Computed values

| Compound | Symmetry | System | Method | Calculated band-gap energy [eV] | measured |
|---|---|---|---|---|---|
| PtPd5 | C2/m | (100) surface, 4.5 Å film | HSE06 | 0.00 | - |
| KLiS | P4/nmm, #129 | (100) facet, 8.5 Å film | HSE06 | 3.20 | - |
| SrCuP | P-6m2 | (11-20) surface, 14.1 Å film | PBEsol | 0.00 | - |
| Au2Cu2PdZn2 | C2/m, #12 | - | PBEsol | 0.00 | - |
| w-indium mononitride | - | (10-10) facet, 6.1 Å film | HSE06 | 1.34 | bulk InN (P63mc): band gap 0.7 eV (photoluminescence) |
| Cr4S8Sn | F-43m, #216 | (001) facet, 10.0 Å film | HSE06 | 0.78 | - |
| SrRh2SiAs | I4mm | (100) surface, 6.2 Å film | HSE06 | 0.00 | - |
| CuIrS2 | - | thin film exposing the (11-20) face, about 14 Å thick (on the ordered crystal's own axes) | HSE12 | 1.45 | - |